DFT results

* VPbO2 [R-3m], -2% uniaxial strain along [11-20]: r2SCAN (remark: doubtful: the cells may be in different spin or electronic states, so their differences needn't come from the stated change) lowest zone-center optical phonon frequency (negative if imaginary) 32.36 cm-1
* Lu₂TeS [#160]: HSE06 lowest zone-center optical phonon frequency (negative if imaginary) 100.1 cm-1
* CdInGaSe2Te2 [C2], +2.4% uniaxial strain along [001], other dimensions held: PBEsol lowest zone-center optical phonon frequency (negative if imaginary) 48.38 cm-1
* ZnFr₂F₅ [#123], -2% uniaxial strain along [110]: PET-MAD-S 1.6 (machine-learned potential) lowest zone-center optical phonon frequency (negative if imaginary) 39.52 cm-1
* Ag₃Ni [#123]: PET-OMat-S (machine-learned potential) lowest zone-center optical phonon frequency (negative if imaginary) 88.17 cm-1
* SnPbLa₂O₆ [#148]: r2SCAN lowest zone-center optical phonon frequency (negative if imaginary) 80.93 cm-1
* Al₅P₃As₂ [#44], at 2 GPa: PBEsol lowest zone-center optical phonon frequency (negative if imaginary) 76.79 cm-1, lattice thermal conductivity at room temperature, averaged over x, y and z 35.66 W m⁻¹ K⁻¹, mean phonon thermal conductivity κph at room temperature, excluding phonon-isotope scattering 35.66 W m⁻¹ K⁻¹
* PdSe₂Br₂Cl₄ [#2], at 4 GPa: r2SCAN+D3(BJ) lowest zone-center optical phonon frequency (negative if imaginary) 54.56 cm-1
* disilicon dinitride oxide [#36], +1.12% shear strain between [001] and [100]: PBEsol lowest zone-center optical phonon frequency (negative if imaginary) 177.8 cm-1, average high-frequency dielectric constant 3.405, orientationally averaged refractive index in the long-wavelength limit 1.845; vs measured: unstrained Si2N2O (Cmc21): refractive index = 1.74 (at 589 nm, least principal value)
* 1T-tantalum disulfide: rVV10 lowest zone-center optical phonon frequency (negative if imaginary) 205.0 cm-1
* Sn₅Si₃ [#38]: HSE06 lowest zone-center optical phonon frequency (negative if imaginary) 38.73 cm-1
* Zn₄SeSPo₂ [#82]: HSEsol lowest zone-center optical phonon frequency (negative if imaginary) 52.34 cm-1